Calculated properties

| Crystal | Symmetry | System | Functional | Remark | Result | measured |
|---|---|---|---|---|---|---|
| monoclinic C1 Si7 | Pm | point defect Mg(Si) (site 2 of 7), 1 of 28 replaced | DFT-r2SCAN | - | electronic density of states near the Fermi level (within about 0.4 eV) 0.117 states/eV per atom | - |
| rhombohedral ferric oxide (Fe₂O₃) | R3̄c | (101̄1) surface plane, film thickness 7.8 Å | DFT-PBEsol | - | mean nearest-neighbour (NN) spacing 1.829 Å; distance between the top and bottom atomic planes of the slab 7.435 Å; shortest interatomic distance 1.762 Å | - |
| Cr3Si-type V₃Ni | - | - | DFT-PBEsol | - | electronic density of states near the Fermi level (within about 0.4 eV) 1.323 states/eV per atom; GH 103.8 GPa; polycrystalline Young's modulus (Hill) 268.8 GPa; second-order elastic constant C11 406.1 GPa; second-order elastic constant C12 124.6 GPa; second-order elastic constant C44 84.48 GPa | - |
| trigonal Mo1 Nb2 Se4 Te2 | P3m1 | - | r2SCAN+rVV10 | doubtful: a missing or small moment may come from starting with too little spin, or none | maximum local spin moment 0.000 Bohr magnetons | - |
| tetragonal Fe1 Rh1 Ti4 | P4/mmm | (110) surface plane, film thickness 4.2 Å | HSE12+SOC | doubtful | electronic density of states near the Fermi level (within about 0.2 eV) 0.479 states/eV per atom | - |
| Y3ScO6 | Cmc21 | - | DFT-HSE06 | - | calculated maximum bandgap in the neighbourhood of the Fermi energy 5.434 eV; calculated gap between the highest occupied and lowest unoccupied levels 5.434 eV | - |
| monoclinic Ni1 Rh4 Zn1 | C2/m | (010) surface plane, film thickness 15.7 Å | vdW-DF3-opt2 | - | electronic density of states near the Fermi level (within about 0.2 eV) 1.644 states/eV per atom | - |
| monoclinic Ag3 Li1 O6 Ru2 | C2/m | - | DFT (LDA) | doubtful: the run may have ended in a false, metastable or unconverged electronic or spin state | electronic density of states near the Fermi level (within about 0.4 eV) 0.731 states/eV per atom; spin polarization near EF -2.79 %; maximum local spin moment 0.347 Bohr magnetons | - |
| tetragonal Cs2 I4 Mg1 | I4/mmm | - | DFT (LDA) | - | harmonic average of the effective mass of holes over crystal directions 0.911 m0 | - |
| monoclinic Se5 Y6 Zn1 | C2/m | (010) surface plane, film thickness 18.2 Å | DFT-HSE06 | doubtful: it includes the strain energy of another functional's geometry | E_surf 0.87 J/m² | - |
| orthorhombic Au2 Se4 Si1 Sr1 | I222 | (010) surface plane, film thickness 19.3 Å | HISS | doubtful: it includes the strain energy of another functional's geometry | E_surf 0.38 J/m² | - |
| Y2Pt9Ag | P4/mmm | neutral Y vacancy, 24-atom cell | DFT-PBEsol | - | electronic density of states near the Fermi level (within about 0.4 eV) 0.881 states/eV per atom | - |
| K2Cu2Si3C | I4mm | - | v2-sregTM | - | harmonic average of the effective mass of holes over crystal directions 0.737 m0 | - |
| orthorhombic Mg1 O4 Y2 | Imma | point defect V(Mg)⁰, 28-atom simulation cell | DFT-HSE06 | doubtful: the cell, or its vacuum, may be too small for this result | calculated maximum bandgap in the neighbourhood of the Fermi energy 2.799 eV; calculated gap between the highest occupied and lowest unoccupied levels 1.927 eV | - |
| triclinic C4 Mo1 Ta1 Zr2 | P1 | point defect Nb(Ta), 1 of 4 replaced | MS0 | doubtful: the cells may differ in a second way, such as a distortion that only some of them made, so their differences needn't come from the stated change | electronic density of states near the Fermi level (within about 0.4 eV) 0.320 states/eV per atom | - |
| monoclinic Ca2 Ge1 Rh1 Sn1 | C2/m | - | DFT-PBEsol | - | lowest optical phonon frequency at Γ (imaginary shown as negative) 69.53 1/cm | - |
| trigonal Al1 Ga2 Pd2 | P3̄m1 | (0001) surface plane, film thickness 10.3 Å | PET-OMat-S (machine-learned potential) | - | E_surf 1.04 J/m² | - |
| Hf4Rh3Zn | I4/mmm | - | vdW-DF3-opt2 | - | calculated bandgap 0.00 eV | - |
| hexagonal lanthanum scandate (LaScO₃) | P6̄m2 | (112̄0) surface plane, film thickness 11.9 Å | DFT-HSE06 | - | calculated Eg (direct) 2.701 eV | bulk LaScO3 (Pnma): band gap 6.0 eV (onset of optical conductivity) |
| monoclinic Ga2 N4 Sc1 Y1 | P2/m | - | DFT-r2SCAN | - | cell parameter a 5.367 Å; lattice constant b 3.202 Å; lattice parameter c 5.545 Å | - |
| tetragonal Ga1 Ge2 Mg1 Sr1 | I4̄m2 | - | rev-vdW-DF2 | - | electronic density of states near the Fermi level (within about 0.2 eV) 0.308 states/eV per atom | - |
| monoclinic ordered PtSnMo₀.₅W₀.₅S₆ | C2 | - | rev-vdW-DF2 | - | formation energy per atom -0.49 eV/atom | - |
| tetragonal ordered Sr₀.₅Ca₀.₅Pb₂SnTe₄ | I4/mmm | - | DFT-r2SCAN | - | cell volume per atom 34.5 Å3/atom | - |
| cubic Nb1 W3 | Fm3̄m | (110) surface plane, film thickness 6.7 Å | DFT-r2SCAN | - | E_surf 3.38 J/m² | - |
| orthorhombic Hf2 N2 Se1 | Immm | - | DFT (LDA) | doubtful: it includes the strain energy of another functional's geometry | formation energy per atom -1.83 eV/atom | - |
| tetragonal Ni3 W1 Zn2 | P4/mmm | (101) surface plane, film thickness 7.7 Å | MS0 | - | calculated bandgap 0.00 eV | - |
| ZrWGe | Pnma | - | SevenNet-0 (machine-learned potential) | doubtful: it relaxed to a cell whose proportions differ from the given one's by over 8% | compression modulus 165 GPa | - |
| rhombohedral F6 Ir1 Zn1 | R3̄ | point defect Nb(Ir), 1 of 4 replaced | r2SCAN+rVV10 | - | total spin moment per cell 2 Bohr magnetons; maximum local spin moment 0.399 Bohr magnetons | - |
| orthorhombic ordered CdS₀.₆Se₀.₄ | Immm | - | MS-B86bl | doubtful: it includes the strain energy of another functional's geometry | formation energy per atom -0.41 eV/atom | - |
| monoclinic Ca1 Cu1 Mg1 | P2₁/c | point defect Sn(Mg), 1 of 8 replaced | DFT-r2SCAN | - | electronic density of states near the Fermi level (within about 0.4 eV) 0.504 states/eV per atom | - |
| NaLi2AsO4 | Pmn21 | (110) surface, 8.4 Å film | HISS | - | calculated bandgap 6.58 eV | - |
| trigonal Ag1 In2 Sc3 | P3̄m1 | (101̄0) surface plane, film thickness 12.8 Å | r2SCAN+rVV10 | - | work function 3.68 eV | - |